DFT results

Ta2MnVPt4 (#65); r²SCAN; volume 15 Å³/atom
rock-salt ZrC (#225), under biaxial strain of -3% in the (110) plane; PET-OMAD-S (machine-learned potential); volume 12 Å³/atom; vs observed: unstrained ZrC (Fm-3m): volume = 12.98 Å³/atom (298 K, diffraction)